crystal	symmetry	case	theory	remark	result	lab value
BiIr₂NbS₈	Pmn2₁	(001) biaxial strain, ε = +1%	optB88-vdW	doubtful: the gap is so narrow that the bands may be crossed or inverted	calculated minimum direct band gap 0.218 eV	-
delta′-NbN	P63/mmc	-	DFT-LDA	-	formation energy from the elements -1.38 eV per atom	NbN (hexagonal): formation enthalpy = -55.9 kcal/mol (298 K)
Al₂GaN₃	P6₃mc	[1-100], [0001] shear strain component = +3.6%	PBE+D4	-	harmonic mean of the directional hole effective masses 0.779 m_e	-
O₄Sc₂Zn	Fd-3m	(001) biaxial strain, ε = -1%	r²SCAN+D3(BJ)	-	cell volume per atom 11.6 Å³ per atom	-
Ge₇Se₅SnTe₃	Pm	-	rev-vdW-DF2	-	formation energy from the elements -0.19 eV per atom	-
SnSi5Ge6	P3m1	-	PET-OMat-S (machine-learned potential)	-	lowest ω_opt(Γ) (< 0 if imaginary) 33.63 cm-1	-
trigonal Te	P3₁21	(0001) biaxial strain, ε = -1.5%	DFT-LDA	without LO-TO splitting	highest phonon wavenumber at q = 0 (without LO–TO splitting) 123 cm-1	unstrained Te (trigonal, P3121): highest zone-centre phonon = 140 cm⁻¹ (300 K, Raman scattering)
AlAs₄Ga₄Sb	I-4m2	-	r²SCAN+D3(BJ)	-	harmonic mean of the directional hole effective masses 0.143 m_e	-
O₁₀PTaV₂	Pm	-	GGA-PBE	-	crystallographic density Dx 4.150 g/cm^3; mean nearest-neighbour distance 1.687 Å; length of lattice vector a 4.617 Å; unit cell dimension b 3.668 Å; lattice parameter c 11.20 Å; angle β between the conventional lattice vectors a and c 92.35 °	-
Mo₂SSe₃	P-3m1	(0001) biaxial strain, ε = -1.5%	PBE+D3(BJ)	-	conduction-band effective mass 0.53 m_e	-
Rb2CoTe2O6	C2/m	-	PBE+U	-	cell volume per atom 18.3 Å³ per atom	-
InSnTe2	P4/mmm	+1% biaxial strain in the (001) plane, other dimensions held	GGA-PBEsol	-	lowest ω_opt(Γ) (< 0 if imaginary) 29.83 cm-1	-